formula; space group; system; method; remark; result; observed
Au5Cu2; C2/c; -; r2SCAN meta-GGA; -; "shear modulus 22 GPa; elastic modulus 64 GPa"; -
W7Ti2N10; P4/mmm; -; a learned potential, on a structure that the potential relaxed and DFT didn't; -; "volume after relaxation with a machine-learning interatomic potential instead of DFT 10.93 A^3/atom; MLIP formation energy (MLIP-relaxed structure, no DFT relaxation) -0.591 eV atom⁻¹; MLP-predicted formation energy with respect to competing phases for a structure relaxed by the MLP only, without DFT 71 meV per atom"; -
SnCr7Al7TlSb8O48; C2; -; r2SCAN+U; -; volume per atom 10.3 A^3/atom; -
Fe3Cd; P42/mcm; -; r2SCAN meta-GGA; -; E_form 0.18 eV atom⁻¹; -
ZnPt2(001); Pmma; -; DFT (PBEsol); -; E_surf 1.71 J m-2; -
Os8Ru8Si16H; I4mm; without spin polarization; r2SCAN meta-GGA; -; volume per atom 12.3 A^3/atom; -
CoCaC2; Amm2; double counting: fixed, kelvin: 600; r2SCAN+DMFT at 600 K with a fixed double counting; -; magnetic-ion contribution to the states at the poorer edge of the DMFT gap (0 if there is no gap or a wide band sets it) 0.00 %; -
rhombohedral AlLaO3; -; -; G0W0 from r2SCAN, before the exciton; -; theoretical G0W0 band gap without excitonic effects 6.05 eV; -
PbPt24Ni6Ho; P4/mmm; -; r2SCAN meta-GGA; 4f moments left out; magnetic moment per atom 0.00 μB/atom; -
FeNiSn; F-43m; -; r2SCAN meta-GGA; -; incompressibility 125 GPa; -
In2CuKO4; P-3m1; -; HSEsol; -; E_form -1.47 eV atom⁻¹; -
BaSrNi4V4O16; I-4c2; -; r2SCAN+U; -; "D_calc 4.87 g/cm³; decomposition energy (negative if stable) -1 meV per atom"; -
GaKO2; I-42d; face: (0 0 1); r2SCAN, with faces that a learned potential relaxed and DFT didn't; -; formation energy of a 5 nm nanoparticle from MLIP-relaxed slabs (no DFT relaxation) -1.909 eV atom⁻¹; -
AlScO3; P6_3/mmc; -; HSE06 hybrid DFT; -; theoretical minimum direct band gap 6.29 eV; -
CaY2Te4; Pnma; -; r2SCAN+rVV10; -; "D_calc 4.68 g/cm³; decomposition energy (negative if stable) 179 meV per atom; cohesive energy 4.56 eV atom⁻¹"; -
Nb2TiBa2LiCsO10; C2/m; -; r2SCAN meta-GGA; -; volume per atom 14.0 A^3/atom; -
Sr3Si2As4; C2/c; -; r2SCAN+rVV10; -; volume per atom 26.7 A^3/atom; volume 26.78 Å³/atom (diffraction)
Ba2O3; C2/m; -; r2SCAN+rVV10; -; volume per atom 18.2 A^3/atom; -
BaSiN2; Cmce; -; r2SCAN+rVV10; -; "shear modulus 42 GPa; elastic modulus 111 GPa"; -
HfInAgS4; P4_122; -; r2SCAN+rVV10; -; volume per atom 22.1 A^3/atom; -
orthorhombic-I HfO2; Pbca; -; HSE06 hybrid DFT; -; magnetic moment per atom 0.00 μB/atom; -
MnFe3PTe2Cl2; Pc; -; r2SCAN meta-GGA; -; "D_calc 4.95 g/cm³; decomposition energy (negative if stable) 77 meV per atom; cohesive energy 3.70 eV atom⁻¹"; -
Al8Au3(041); Cmmm; -; r2SCAN meta-GGA; -; E_surf 0.91 J m-2; -
Al4Lu(105); Imma; -; r2SCAN meta-GGA; on (105), next to Al and Lu, at a higher saddle than the lowest, with the bond at 1.23 Å; r2SCAN saddle-point energy for N2 dissociation 0.60 eV; -
SnCoWTa; I4/mmm; -; r2SCAN meta-GGA; -; incompressibility 157 GPa; -
MnP-type NiSi; Pnma; -; r2SCAN meta-GGA; -; "shear modulus 93 GPa; elastic modulus 239 GPa"; NiSi (Pnma): Young's modulus 132 GPa (average in polycrystalline thin film)
ZrGaTe3; R-3; -; HSE06 hybrid DFT; -; theoretical band-gap energy 0.70 eV; -
SrSi; P212121; -; HSE06 hybrid DFT; -; "theoretical minimum direct band gap 0.91 eV; theoretical Eg^SOC 0.73 eV"; -
Rb2Ge2SiO7; Cc; (010) surface; r2SCAN+rVV10; -; valence band maximum below the vacuum level 4.33 eV; -
Cu8Si(301); I4/mmm; slab: large; r2SCAN meta-GGA; -; "r²SCAN ΔE_ads(H) -0.43 eV; r²SCAN ΔE_ads(S) -1.44 eV; r2SCAN adsorption energy of H relative to that of S 1.01 eV"; -
Ti8ScNi4Mg3O24; R-3; neutral O vacancy; r2SCAN meta-GGA; -; vacancy-induced change in total magnetic moment -2 μ_B; -
BaWS4; Pnma; -; r2SCAN meta-GGA; -; E_form -1.25 eV atom⁻¹; -